Task: estimate the DFT-HSE06 result for Cd2Mg3ZnS6 (P1).
Answer: mean electron mass 0.23 m_e

Task: estimate the DFT-PBEsol result for Ca2AgSb (Fm-3m) (remark: without LO-TO splitting).
Answer: top optical phonon 174 cm-1

Q: What does DFT (LDA) give for cubic CaPdF6 (Fm-3m) (remark: doubtful: it includes the strain energy of another functional's geometry)?
A: The energy of formation is -2.43 eV/atom.

Q: What does vdW-DF-cx give for tetragonal ordered Cd0.2Zn0.8Te (I-4m2)?
A: The volume is 30.3 Å³/atom.

Task: estimate the DFT-r2SCAN result for rhombohedral Na2ScInBr6 (R3).
Answer: energy of formation -1.75 eV/atom

Q: What does r²SCAN+D3(BJ) give for triclinic NSe2O (P-1) (at 0.5 GPa) (remark: without LO-TO splitting)?
A: The top optical phonon is 854 cm-1.

Q: What does DFT-PBEsol give for Sn2InN (R3m)?
A: The energy of formation is 0.20 eV/atom.

Task: estimate the DFT-r2SCAN result for Na2CdSnS4 (I-4).
Answer: lowest optical phonon at the zone centre (negative if imaginary) 73.09 cm⁻¹, mean electronic relative permittivity 4.150, long-wavelength refractive index (mean over directions) 2.037 and birefringence (extraordinary less ordinary index) 0.033

Q: What does rSCAN give for Pd2Cu3In (P-62m) (on the lattice of Au2Cu3In)?
A: The density of states within about 0.2 eV of the Fermi level is 0.340 states/eV per atom.

Task: estimate the MACE-MPA-0 (machine-learned potential) result for MoCo4 (I4/m).
Answer: energy of formation 0.05 eV/atom

Task: estimate the DFT-HSE06 result for cubic CaInLaGa (F-43m).
Answer: calculated band gap 0.00 eV

Q: What does DFT-PBEsol give for tetragonal KCuC2 (P4/mmm) (remark: without LO-TO splitting)?
A: The top optical phonon is 1960 cm-1.
In the lab, KCuC2 (P42/mmc) shows a highest zone-centre phonon of 1959 cm⁻¹ (powder, Raman).

Q: What does DFT-PBEsol give for V4In3 (P6/mmm) (on the lattice of Ti4In3)?
A: The lowest optical phonon at the zone centre (negative if imaginary) is -41.42 cm⁻¹.

Q: What does PET-OMAD-S+D3(BJ) (machine-learned potential) give for tetragonal Ag2CdSiTe4 (I-42m)?
A: The elastic constant C44 is 18.39 GPa, the Poisson's ratio (Hill average) is 0.383, the longitudinal speed of sound in a polycrystal is 3.424 km/s, the transverse speed of sound in a polycrystal is 1.492 km/s and the elastic Debye temperature is 162.3 K.

Task: estimate the MACE-MPA-0 (machine-learned potential) result for rhombohedral IrB4 (R-3m) (remark: doubtful: it relaxed to a cell whose proportions differ from the given one's by over 8%).
Answer: lowest optical phonon at the zone centre (negative if imaginary) 156.3 cm⁻¹

Task: estimate the DFT-r2SCAN result for tetragonal ordered Sn0.5Si0.5S2 (I-4).
Answer: elastic constant C13 22.39 GPa, elastic constant C33 39.49 GPa, elastic constant C44 23.97 GPa, Poisson's ratio (Hill average) 0.236, longitudinal speed of sound in a polycrystal 3.664 km/s and transverse speed of sound in a polycrystal 2.153 km/s

Q: What does DFT-r2SCAN give for orthorhombic AgAuSn8 (C222)?
A: The volume is 25.6 Å³/atom.

Q: What does DFT-PBEsol give for Ba2Cu2Cd2S5 (C2/m) (+2% uniaxial strain along [001])?
A: The lowest optical phonon at the zone centre (negative if imaginary) is 34.47 cm⁻¹.

Q: What does DFT-r2SCAN give for rhombohedral Ba3In4O9 (R32)?
A: The mean electronic relative permittivity is 4.306, the long-wavelength refractive index (mean over directions) is 2.075 and the birefringence (extraordinary less ordinary index) is 0.047.

Q: What does r²SCAN+D3(BJ) give for rhombohedral MgS2O6 (R3)?
A: The lowest optical phonon at the zone centre (negative if imaginary) is 127.1 cm⁻¹.

Q: What does r²SCAN+rVV10 give for trigonal Ti3S4Se2 (P3m1) (on the lattice of Ge3S4Se2)?
A: The calculated band gap is 0.00 eV.

Task: estimate the DFT-PBEsol result for monoclinic InAl2PSb2 (Cm).
Answer: volume 27.8 Å³/atom

Q: What does DFT-r2SCAN give for tetragonal AgAcPH (P4/nmm) (+3.6% shear strain between [100] and [001])?
A: The energy relative to the unstrained cell is 4.219 meV/atom and the shear stress is 1.966 GPa.

Task: estimate the DFT-r2SCAN result for trigonal GeSi2 (P-3m1) (-1.5% biaxial strain in the (0001) plane).
Answer: lowest optical phonon at the zone centre (negative if imaginary) 81.36 cm⁻¹, mean lattice thermal conductivity at 300 K 81.31 W/(m K), lattice thermal conductivity across the c axis at 300 K 89.96 W/(m K), lattice thermal conductivity along the c axis at 300 K 63.99 W/(m K) and mean lattice thermal conductivity at 300 K with a single isotope of each element 95.25 W/(m K)

Task: estimate the r²SCAN+SOC result for Pt5Cu (P4/mmm).
Answer: density of states within about 0.2 eV of the Fermi level 1.287 states/eV per atom

Q: What does DFT-r2SCAN give for orthorhombic Zr6Cr3Ir2Au (Cmmm)?
A: The energy of formation is -0.33 eV/atom.

Q: What does RPA@r²SCAN give for orthorhombic TaMoB2 (Amm2)?
A: The energy of formation is -0.69 eV/atom.

Q: What does DFT-HSE06 give for monoclinic Mg2Pd3Sb (C2/m)?
A: The volume is 16.6 Å³/atom.

Task: estimate the DFT-PBEsol result for orthorhombic Rh3NiGa2 (Cmmm).
Answer: longitudinal speed of sound in a polycrystal 5.370 km/s, transverse speed of sound in a polycrystal 2.475 km/s and elastic Debye temperature 353.5 K

Q: What does PET-OMAD-S (machine-learned potential) give for trigonal LaSc2Al3N6 (P3m1)?
A: The energy of formation is -1.39 eV/atom.

Q: What does DFT-r2SCAN give for triclinic CaAuF5 (P-1) (+1% biaxial strain in the (001) plane) (remark: without LO-TO splitting)?
A: The top optical phonon is 605 cm-1.

Task: estimate the DFT-r2SCAN result for orthorhombic Al4NAs3 (Amm2) (+3% biaxial strain in the (010) plane, other dimensions held) (remark: doubtful: the average over energy may be far from the value at the Fermi level itself, and can even change the other way).
Answer: density of states within about 0.2 eV of the Fermi level 0.079 states/eV per atom